Calculated properties

- Ca4Zn2As2BiSb [Cm]: r2SCAN harmonic mean of the directional hole effective masses 0.337 mₑ
- Au4Ti [Pnma]: PBEsol formation energy per atom -0.33 eV atom⁻¹
- NbTiSi2As2 [P4mm]: HSEsol (remark: without LO-TO splitting) highest optical phonon frequency at Γ 440 cm⁻¹
- Al9Ag2Cu4 [C2/m], under uniaxial strain of +1.5% in the [010] direction: r2SCAN longest Cu bond length in the first coordination shell 2.935 Å, avg. transverse strain εT -0.502 %
- Co3PtCu4 [P2/m]: optPBE-vdW density of states within about 0.2 eV of the Fermi energy 1.007 states/eV per atom, spin polarization near EF -64.75 %, maximum local spin moment 1.726 Bohr magnetons
- delta-SnAu, under uniaxial strain of +0.75% in the [0001] direction: HSE06 density of states within about 0.2 eV of the Fermi energy 0.296 states/eV per atom, average Fermi velocity 13.03 10⁵ m/s
- cadmium germanium phosphide chalcopyrite, biaxial ε∥ = +1.6%, (110) plane: r2SCAN mean atomic volume 23.0 Å^3/atom; vs lab value: unstrained CdGeP2 (I-42d): volume = 22.15 Å³/atom (diffraction)
- AgCrTe4 [P2/m]: r2SCAN density of states within about 0.4 eV of the Fermi energy 0.358 states/eV per atom, maximum local spin moment 3.101 Bohr magnetons
- PbB2ZrO6 [R-3]: GLLB-SC theoretical energy gap 6.90 eV
- MnAg2SeO6 [R3]: r2SCAN formation energy per atom -0.94 eV atom⁻¹
- Cu3Ni3Co [I4mm]: N12 magnetic moment per atom 0.39 μB per atom
- PtCrF6 [P-31c], lattice fixed to that of CoPtF6: HSE06 theoretical energy gap 1.20 eV
- CuPdPtV [F-43m]: r2SCAN mass density 12.55 g/cc, average nearest-neighbor distance 2.615 Å, lattice parameter along the a axis 6.039 Å, average of the 8 shortest interatomic distances from the V site 2.615 Å
- ordered Hf0.25Zr0.75Se1.5Te0.5 [P3m1]: r²SCAN+D3(BJ) lattice parameter along the a axis 3.822 Å, lattice parameter c 25.37 Å, mass density 6.112 g/cc, average nearest-neighbor distance 2.717 Å, minimum distance from Zr to its nearest neighbors 2.667 Å, longest Zr bond length in the first coordination shell 2.905 Å
- Pd2CoSb8 [P-1]: SevenNet-0 (machine-learned potential) (remark: doubtful: it relaxed to a cell whose proportions differ from the given one's by over 8%) formation energy per atom -0.23 eV atom⁻¹
- molybdenum diselenide [P21/m], biaxial ε∥ = -3.6%, (001) plane: OFR2 theoretical energy gap 0.00 eV; vs lab value: unstrained MoSe2 (P63/mmc): band gap = 1.1 eV (indirect)
- SnZrCa2S6 [P21/c], +1.6% biaxial (001) strain at constant perpendicular cell length: r2SCAN harmonic mean of the directional hole effective masses 0.614 mₑ, E_strain 5.811 meV per atom, average in-plane normal stress (+ tensile, − compressive) 2.640 GPa
- Sr4CaCu [P4/mmm]: PBEsol elastic stiffness c44 12.40 GPa, Poisson's ratio (Hill) 0.272, longitudinal sound velocity vl (polycrystalline) 3.075 km s⁻¹, speed of sound (shear waves, polycrystal) 1.721 km s⁻¹, θD^el 166.6 K
- C6H16O14 [P-1], -1.5% biaxial (001) strain at constant perpendicular cell length: rVV10 average nearest-neighbor distance 1.063 Å, minimum distance from H to its nearest neighbors 0.984 Å, longest H bond length in the first coordination shell 1.017 Å
- PdS2Br6 [P-1], pressure: 8 GPa: rev-vdW-DF2 mean atomic volume 22.2 Å^3/atom
- TiSc3O [Pm-3m]: SCAN (remark: not the ground state) magnetic moment per atom 0.68 μB per atom
- Ga2AgCuW4 [Pm], biaxial ε∥ = +1.5%, (001) plane: optPBE-vdW density of states within about 0.2 eV of the Fermi energy 0.445 states/eV per atom
- MgCdZn4Se6 [Cm]: MACE-MPA-0 (machine-learned potential) incompressibility 51 GPa
- potassium hydrogen difluoride [P63/mmc], lattice fixed to that of TlHF2: Hartree-Fock Hill shear modulus 3.96 GPa, aggregate Young's modulus Y (VRH) 9.24 GPa, elastic stiffness c11 8.47 GPa, elastic stiffness c12 3.08 GPa, elastic stiffness c13 -0.85 GPa